At the N12 level, KTlCl2 in No. 166 shows an elastic constant C33 of 25.40 GPa, an elastic constant C44 of 11.15 GPa, a Poisson's ratio (Hill average) of 0.310, a longitudinal speed of sound in a polycrystal of 2.676 km/s, a transverse speed of sound in a polycrystal of 1.404 km/s and an elastic Debye temperature of 146.7 K.
According to LAK, NbRh in No. 65 has a density of states within about 0.2 eV of the Fermi level of 0.858 states/eV per atom and a mean Fermi velocity of 4.012 10⁵ m/s.
According to PET-OMat-S (machine-learned potential), ZrTiVN3 in P3m1 has a shear modulus (Hill average) of 127.3 GPa, a Young's modulus (Hill average) of 325.5 GPa, an elastic constant C11 of 385.8 GPa, an elastic constant C12 of 139.1 GPa, an elastic constant C13 of 193.0 GPa and an elastic constant C33 of 390.3 GPa.
At the vdW-DF-cx level, TaPd5Zn4 in No. 123 shows a density of states within about 0.2 eV of the Fermi level of 0.335 states/eV per atom.
According to DD-r2SCANH, zinc aluminate spinel (-1% [110] uniaxial strain) has a calculated band gap of 7.52 eV.
At the OFR2 level, Ba2SnSb2 in No. 71 (fixed Ba2SnBi2 cell) shows a density of states within about 0.2 eV of the Fermi level of 0.416 states/eV per atom.
In experiments on UAsSe (P4/nmm), the volume is 22.11 Å³/atom (diffraction). According to optB86b-vdW, UAsSe in No. 129 has a volume of 21.7 Å³ per atom.
According to DFT-r2SCAN, GaInAl2N4 in No. 12 (-0.75% [001] uniaxial strain) has a volume of 9.6 Å³ per atom.
At the PET-MAD-S 1.6 (machine-learned potential) level, cadmium tin arsenide (CdSnAs2) in No. 40 (under biaxial strain of +1.5% in the (001) plane) shows a volume of 28.8 Å³ per atom.
According to r2SCAN+rVV10, Cu2MoTe4 in No. 121 has a calculated band gap of 0.48 eV.
According to PET-OMat-S (machine-learned potential), CaYSe2 in No. 227 has a bulk modulus of 59 GPa.
At the DFT-PBEsol level, Sb3AlN2As2 in P3m1 (remark: doubtful: the cell is unstable against strain in DFT) shows an elastic constant C11 of 88.05 GPa, an elastic constant C12 of 34.37 GPa, an elastic constant C13 of 6.53 GPa, an elastic constant C33 of 21.83 GPa and an elastic constant C44 of -10.15 GPa.